Calculated properties

niobium silicide NbSi2 (Cmcm)
functional: PBEsol
cell volume per atom: 14.8 A^3/atom
experimental value: NbSi2 (P6222): volume = 14.60 Å³/atom (diffraction)

palladium cobalt platinum germanide PdCo2PtGe2 (Amm2), under an applied pressure of 3 GPa
functional: r²SCAN
cell volume per atom: 13.7 A^3/atom

strontium zirconium nitride SrZrN2 (I-42d)
functional: OFR2
cell volume per atom: 17.6 A^3/atom

AgAu2Y3Cd2Mg (Ama2)
functional: PBEsol
cell volume per atom: 22.0 A^3/atom

tungsten niobium vanadium carbide WNbV2C3 (R3m)
functional: HSE12s
cell volume per atom: 10.5 A^3/atom

VNi5Cu2 (I4/mmm)
functional: SevenNet-0 (machine-learned potential)
cell volume per atom: 11.2 A^3/atom

CuSrTeO6 (P312)
functional: BEEF-vdW
cell volume per atom: 14.3 A^3/atom

scandium hafnium nitride Sc2Hf3N4 (P-3m1)
functional: PET-OMat-S (machine-learned potential)
cell volume per atom: 12.9 A^3/atom

ordered In0.4Ga0.6P (Imm2)
functional: GFN1-xTB (tight binding)
cell volume per atom: 23.6 A^3/atom

GaCa2BaO4F (I4/mcm), (001) plane strained biaxially by -2%
functional: PBEsol
cell volume per atom: 13.1 A^3/atom

Ti3Si5Ge (C2)
functional: HSE12
cell volume per atom: 14.1 A^3/atom

magnesium scandium oxide MgSc3O (Cmcm)
functional: SevenNet-0 (machine-learned potential)
remark: doubtful: it relaxed to a cell whose proportions differ from the given one's by over 8%
cell volume per atom: 17.9 A^3/atom

Cr2Hf2C3 (R3m)
functional: PBEsol
cell volume per atom: 11.2 A^3/atom

C10H14O4Pt (P-1)
functional: r2SCAN+D3(BJ)
cell volume per atom: 9.1 A^3/atom
experimental value: volume = 9.54 Å³/atom (200 K, diffraction)

Co2Pd2Cu3 intermetallic (Imm2)
functional: PET-OMat-S (machine-learned potential)
cell volume per atom: 12.7 A^3/atom

RhC6N6H3 (P-31m), (0001) plane strained biaxially by +1.2%
functional: r²SCAN
cell volume per atom: 13.8 A^3/atom

ordered In0.2Sc0.8N (I4/m)
functional: PET-MAD-S 1.6 (machine-learned potential)
cell volume per atom: 11.6 A^3/atom

Sr2RuPd3Ga4 (P-4m2)
functional: PBEsol
cell volume per atom: 19.3 A^3/atom

PbSn2ZnTe4 (Pmm2), at 1.5 GPa
functional: PBEsol
cell volume per atom: 28.8 A^3/atom

Ti2NbMo3 intermetallic (R-3m)
functional: PET-MAD-S 1.6 (machine-learned potential)
cell volume per atom: 17.3 A^3/atom

YAu2GaAl intermetallic (P4/nmm), (001) plane strained biaxially by -1.6%
functional: r²SCAN
cell volume per atom: 19.3 A^3/atom

C52H46O4 (P-1)
functional: r2SCAN+D3(BJ)
remark: doubtful: the cell isn't fully relaxed
cell volume per atom: 9.0 A^3/atom
experimental value: volume = 9.51 Å³/atom (100 K, diffraction)

Sc2InB2N5 (P-1)
functional: SevenNet-l3i5+D3(BJ) (machine-learned potential)
cell volume per atom: 10.5 A^3/atom

GaAlBAs2P (P1), P1 order with 50% unlike pairs
functional: HSE06
cell volume per atom: 18.7 A^3/atom

Li5PSe (P4/mmm)
functional: r²SCAN
cell volume per atom: 15.3 A^3/atom

Nb2Os3Co intermetallic (R-3m)
functional: MACE-MPA-0 (machine-learned potential)
cell volume per atom: 15.2 A^3/atom

neptunium phosphide NpP (P63/mmc)
functional: AM05
cell volume per atom: 20.9 A^3/atom

VFeCoGa intermetallic (P4222)
functional: r²SCAN
remark: doubtful: the cells may be in different spin or electronic states, so their differences needn't come from the stated change
cell volume per atom: 11.9 A^3/atom

Rh3AgCu2Al2 intermetallic (Pmmm), -0.8% uniaxial strain parallel to [010]
functional: HSE06
cell volume per atom: 13.4 A^3/atom

barium zirconium nitride BaZrN2 (R-3m)
functional: PBEsol
cell volume per atom: 15.5 A^3/atom

Ti3Ni4 (R-3), at 6 GPa
functional: MACE-MPA-0 (machine-learned potential)
cell volume per atom: 12.7 A^3/atom
experimental value: Ti3Ni4 (R-3) at ambient pressure: volume = 13.23 Å³/atom (diffraction)

samarium zinc silicide Sm2ZnSi (P4/mmm)
functional: HSE06
cell volume per atom: 26.5 A^3/atom